[r2SCAN] tetragonal silver indium disulfide: lattice constant a = 5.897 Å, unit cell dimension c = 11.33 Å, crystal density = 4.836 g cm⁻³, nearest-neighbor distance averaged over all atoms = 2.501 Å, minimum distance from Ag to its nearest neighbors = 2.562 Å, longest Ag–X distance (X = first-shell neighbor) = 2.562 Å [experiment: a = 5.828, c = 11.19 Å (chalcopyrite, L.T., 298 K), density 5 g/cm³ (chalcopyrite, low-temperature form)]
[PBE+D3(BJ)] monoclinic diarsenic triselenide (As2Se3) [C2/m, no. 12]: lattice constant a = 13.25 Å, b-axis length = 3.749 Å, unit cell dimension c = 9.278 Å, crystal density = 5.607 g cm⁻³, nearest-neighbor distance averaged over all atoms = 2.533 Å, conventional-cell β = 96.02 deg [experiment: a = 13.37, b = 3.73, c = 9.31 Å (powder, diffraction, on the paper's own axes); As2Se3 (amorphous): density 4.55 g/cm³]